Simulation summary

Calculations on Au5Sr (P6/mmm) (uniaxial strain ε = -1.5% along [0001]) with DFT (PBE) yield a unit-cell edge length a of 5.730 Å, a lattice parameter c of 4.611 Å, a volumetric mass density of 13.59 g/cc, an average nearest-neighbor distance ⟨d_NN⟩ of 2.916 Å, a minimum first-shell coordination distance d_min of Sr of 3.308 Å and a maximum first-shell bond length around strontium of 3.677 Å. As measured, unstrained Au5Sr (P6/mmm) has a = 5.627, c = 4.616 Å (diffraction). With DFT (PBE), we obtain for Ba2CuO6Tl2 (Cmce) ((001)-plane biaxial strain: -1.6%) a unit-cell edge length a of 5.425 Å, a b lattice parameter of 23.46 Å, a lattice parameter c of 5.656 Å, a volumetric mass density of 7.776 g/cc, an average nearest-neighbor distance ⟨d_NN⟩ of 2.149 Å and a minimum first-shell coordination distance d_min of Tl of 2.029 Å. When Ba2CuO6Tl2 (Cmce) is measured, a = 5.465, b = 23.246, c = 5.497 Å (diffraction, on the paper's own axes). When unstrained Ba2CuO6Tl2 (I4/mmm) is measured, the density is 8.06 g/cm³. With DFT (PBEsol), we obtain for Al9Ti2W (P4/mmm) (uniaxial strain ε = -2.4% along [001]) a unit-cell edge length a of 3.993 Å, a lattice parameter c of 11.41 Å, a volumetric mass density of 4.768 g/cc, an average nearest-neighbor distance ⟨d_NN⟩ of 2.738 Å, a minimum first-shell coordination distance d_min of Al of 2.710 Å and a maximum first-shell bond length around aluminum of 2.824 Å. Calculations on ordered GaTe0.5Se0.5 (P-6m2) (P-6m2 ordering, 30% unlike pairs) with PBE+D3(BJ) yield a unit-cell edge length a of 3.935 Å, a lattice parameter c of 16.29 Å, a volumetric mass density of 5.261 g/cc and an average nearest-neighbor distance ⟨d_NN⟩ of 2.517 Å. With DFT (r2SCAN), we obtain for O4TiW (Cmmm) ((010)-plane biaxial strain: +3%) a unit-cell edge length a of 6.820 Å, a b lattice parameter of 6.761 Å, a lattice parameter c of 2.940 Å, a volumetric mass density of 7.245 g/cc, an average nearest-neighbor distance ⟨d_NN⟩ of 1.998 Å and a minimum first-shell coordination distance d_min of O of 1.993 Å. With DFT (PBE), we obtain for AlGa6N7 (C2/m) ((100)-plane biaxial strain: -0.5%) a unit-cell edge length a of 9.523 Å, a b lattice parameter of 4.218 Å, a lattice parameter c of 6.676 Å, a volumetric mass density of 6.793 g/cc, an average nearest-neighbor distance ⟨d_NN⟩ of 2.093 Å and a minimum first-shell coordination distance d_min of Ga of 2.102 Å. With DFT (PBEsol), we obtain for Al2AsGaSb2 (Imm2) a unit-cell edge length a of 4.247 Å, a b lattice parameter of 12.72 Å, a lattice parameter c of 5.983 Å, a volumetric mass density of 4.545 g/cc, an average nearest-neighbor distance ⟨d_NN⟩ of 2.532 Å and a minimum first-shell coordination distance d_min of As of 2.463 Å. Calculations on Ti4GeSi7 (C2) (-1.5% uniaxial strain along [001]) with DFT (PBEsol) yield a unit-cell edge length a of 4.806 Å, a b lattice parameter of 8.232 Å, a lattice parameter c of 8.403 Å, a volumetric mass density of 4.602 g/cc, an average nearest-neighbor distance ⟨d_NN⟩ of 2.501 Å and a minimum first-shell coordination distance d_min of Si of 2.473 Å. Calculations on CrN2W (P-6m2) with DFT (PBEsol) yield a unit-cell edge length a of 2.792 Å, a lattice parameter c of 5.395 Å, a volumetric mass density of 12.03 g/cc, an average nearest-neighbor distance ⟨d_NN⟩ of 2.089 Å, a minimum first-shell coordination distance d_min of Cr of 2.076 Å and a maximum first-shell bond length around chromium of 2.076 Å. Calculations on Ge2Si (P3m1) with DFT (PBEsol) yield a unit-cell edge length a of 3.961 Å, a lattice parameter c of 19.37 Å, a volumetric mass density of 4.375 g/cc, an average nearest-neighbor distance ⟨d_NN⟩ of 2.412 Å, a minimum first-shell coordination distance d_min of Si of 2.398 Å and a maximum first-shell bond length around silicon of 2.419 Å. Calculations on Al2As5Ga2In (I-4m2) ((001)-plane biaxial strain: +1%) with DFT (PBEsol) yield a unit-cell edge length a of 4.110 Å, a lattice parameter c of 28.49 Å, a volumetric mass density of 4.713 g/cc, an average nearest-neighbor distance ⟨d_NN⟩ of 2.486 Å, a minimum first-shell coordination distance d_min of Ga of 2.469 Å and a maximum first-shell bond length around gallium of 2.480 Å. With DFT (PBE), we obtain for GeSiSn (Cm) a unit-cell edge length a of 15.67 Å, a b lattice parameter of 4.166 Å, a lattice parameter c of 10.08 Å, a volumetric mass density of 4.605 g/cc, an average nearest-neighbor distance ⟨d_NN⟩ of 2.516 Å and a β angle of the conventional unit cell of 105.8 °. With DFT (r2SCAN), we obtain for Hf2Mo3N6W (P3m1) a unit-cell edge length a of 2.913 Å, a lattice parameter c of 17.27 Å, a volumetric mass density of 11.94 g/cc, an average nearest-neighbor distance ⟨d_NN⟩ of 2.201 Å, a minimum first-shell coordination distance d_min of W of 2.190 Å and a maximum first-shell bond length around tungsten of 2.200 Å. Calculations on Ni5Pt3Si4 (P3m1) with DFT (PBEsol) yield a unit-cell edge length a of 3.905 Å, a lattice parameter c of 11.16 Å, a volumetric mass density of 11.17 g/cc and an average nearest-neighbor distance ⟨d_NN⟩ of 2.350 Å. Calculations on CrTeO6 (P4mm) (at 5 GPa) with DFT (PBEsol) yield a unit-cell edge length a of 5.120 Å, a lattice parameter c of 3.809 Å, a volumetric mass density of 4.582 g/cc, an average nearest-neighbor distance ⟨d_NN⟩ of 1.752 Å, a minimum first-shell coordination distance d_min of Cr of 1.564 Å and a maximum first-shell bond length around chromium of 1.564 Å. With DFT (PBEsol), we obtain for K2O2Pd (Immm) a unit-cell edge length a of 3.146 Å, a b lattice parameter of 5.274 Å, a lattice parameter c of 10.18 Å, a volumetric mass density of 4.258 g/cc and an average nearest-neighbor distance ⟨d_NN⟩ of 2.258 Å. In experiments on K2O2Pd (Immm), a = 8.523, b = 6.089, c = 3.119 Å (X-ray diffraction, on the paper's own axes) and the density is 4.44 g/cm³ (X-ray density, X-ray diffraction). With PBE+D3(BJ), we obtain for In8Se5S3 (P3m1) a unit-cell edge length a of 3.967 Å, a lattice parameter c of 32.67 Å, a volumetric mass density of 5.257 g/cc, an average nearest-neighbor distance ⟨d_NN⟩ of 2.608 Å, a minimum first-shell coordination distance d_min of Se of 2.641 Å and a maximum first-shell bond length around selenium of 2.643 Å. Calculations on ordered Mg0.5Cd0.5S (R3m) ((0001)-plane biaxial strain: +2%) with DFT (PBEsol) yield a unit-cell edge length a of 4.146 Å, a lattice parameter c of 19.48 Å, a volumetric mass density of 3.451 g/cc, an average nearest-neighbor distance ⟨d_NN⟩ of 2.479 Å, a minimum first-shell coordination distance d_min of Mg of 2.447 Å and a maximum first-shell bond length around magnesium of 2.488 Å. With DFT (PBE), we obtain for B2RhV2 (Pnnm) a unit-cell edge length a of 7.166 Å, a b lattice parameter of 9.273 Å and a lattice parameter c of 3.065 Å. Calculations on F3PY2 (Cmmm) (P = 6 GPa) with DFT (r2SCAN) yield a unit-cell edge length a of 7.830 Å, a b lattice parameter of 8.457 Å, a lattice parameter c of 3.984 Å, a volumetric mass density of 3.346 g/cc, an average nearest-neighbor distance ⟨d_NN⟩ of 2.217 Å and a minimum first-shell coordination distance d_min of F of 2.123 Å. With PBE+D3(BJ), we obtain for B5InP6 (P-62m) (P = 2 GPa) a unit-cell edge length a of 5.822 Å, a lattice parameter c of 6.597 Å, a volumetric mass density of 3.042 g/cc, an average nearest-neighbor distance ⟨d_NN⟩ of 1.905 Å and a ⟨d⟩ from the In site to its 3 NNs of 2.297 Å. Calculations on AsCdMg2P (Pmm2) (uniaxial strain ε = -1.2% along [010]) with DFT (PBEsol) yield a unit-cell edge length a of 3.834 Å, a b lattice parameter of 3.810 Å, a lattice parameter c of 20.77 Å, a volumetric mass density of 4.382 g/cc, an average nearest-neighbor distance ⟨d_NN⟩ of 2.641 Å and a minimum first-shell coordination distance d_min of As of 2.687 Å. With DFT (PBE), we obtain for RuCuAl (F-43m) (-3% biaxial strain in the (111) plane) a unit-cell edge length a of 5.660 Å, a volumetric mass density of 7.048 g/cc, an average nearest-neighbor distance ⟨d_NN⟩ of 2.440 Å, a minimum first-shell coordination distance d_min of Ru of 2.443 Å, a maximum first-shell bond length around ruthenium of 2.482 Å and a lattice strain perpendicular to the (111) planes of 4.894 %. Calculations on tetragonal O3PbTi (uniaxial strain ε = +3.6% along [001]) with DFT (PBE) yield a unit-cell edge length a of 3.814 Å, a lattice parameter c of 4.937 Å, a volumetric mass density of 7.008 g/cc, an average nearest-neighbor distance ⟨d_NN⟩ of 1.989 Å, a minimum first-shell coordination distance d_min of Ti of 1.741 Å and a maximum first-shell bond length around titanium of 1.741 Å. Measurements on unstrained O3PbTi (P4mm) find a density of 7.72 g/cm³ (ceramic). Measurements on unstrained O3PbTi (tetragonal perovskite, P4mm) find a = 3.902, c = 4.156 Å (single crystal, 298 K, neutron diffraction). With DFT (PBEsol), we obtain for berlinite (AlPO4) (P3121) (-0.8% biaxial strain in the (0001) plane) a unit-cell edge length a of 4.947 Å, a lattice parameter c of 11.05 Å, a volumetric mass density of 2.593 g/cc, an average nearest-neighbor distance ⟨d_NN⟩ of 1.569 Å, a minimum first-shell coordination distance d_min of Al of 1.742 Å and a maximum first-shell bond length around aluminum of 1.749 Å. In the lab, unstrained AlPO4 (C8, quartz type, P3121) shows a = 4.92, c = 10.91 Å (form stable below 800 C). In the lab, unstrained AlPO4 (hexagonal, P3121) shows a density of 2.59 g/cm³ (298 K). With PBE+U, we obtain for Na13LiMn2O9 (P3) a unit-cell edge length a of 6.695 Å and a lattice parameter c of 9.340 Å. Calculations on W2S3Se (P-3m1) (-1.2% biaxial strain in the (0001) plane) with PBE+D3(BJ) yield a unit-cell edge length a of 3.146 Å, a lattice parameter c of 24.72 Å, a volumetric mass density of 8.509 g/cc, an average nearest-neighbor distance ⟨d_NN⟩ of 2.422 Å, a minimum first-shell coordination distance d_min of Se of 2.519 Å and a maximum first-shell bond length around selenium of 2.519 Å. With PBE+D3(BJ), we obtain for AsIW (P-6m2) a unit-cell edge length a of 3.353 Å, a lattice parameter c of 12.73 Å, a volumetric mass density of 10.34 g/cc, an average nearest-neighbor distance ⟨d_NN⟩ of 2.674 Å, a minimum first-shell coordination distance d_min of W of 2.552 Å and a maximum first-shell bond length around tungsten of 2.797 Å. Calculations on Cd5MgSe3Te3 (P3m1) with DFT (PBEsol) yield a unit-cell edge length a of 4.434 Å, a lattice parameter c of 21.71 Å, a volumetric mass density of 5.418 g/cc and an average nearest-neighbor distance ⟨d_NN⟩ of 2.676 Å. With r²SCAN+D3(BJ), we obtain for Be4I5Br3 (P1) (at 1.5 GPa) a unit-cell edge length a of 6.659 Å, a b lattice parameter of 6.670 Å, a lattice parameter c of 8.038 Å, a volumetric mass density of 4.405 g/cc, an average nearest-neighbor distance ⟨d_NN⟩ of 2.274 Å and a minimum first-shell coordination distance d_min of Be of 2.183 Å. With DFT (PBE), we obtain for FeMnNi9Pt (P4mm) ((110)-plane biaxial strain: +2%) a unit-cell edge length a of 3.607 Å, a lattice parameter c of 10.99 Å, a volumetric mass density of 9.691 g/cc, an average nearest-neighbor distance ⟨d_NN⟩ of 2.510 Å, a minimum first-shell coordination distance d_min of Fe of 2.510 Å and a maximum first-shell bond length around iron of 2.591 Å. Calculations on NbMo3S8 (Pmm2) (+3% uniaxial strain along [001]) with r²SCAN+D3(BJ) yield a unit-cell edge length a of 3.192 Å, a b lattice parameter of 12.12 Å, a lattice parameter c of 5.738 Å, a volumetric mass density of 4.767 g/cc, an average nearest-neighbor distance ⟨d_NN⟩ of 2.414 Å and a minimum first-shell coordination distance d_min of Nb of 2.434 Å.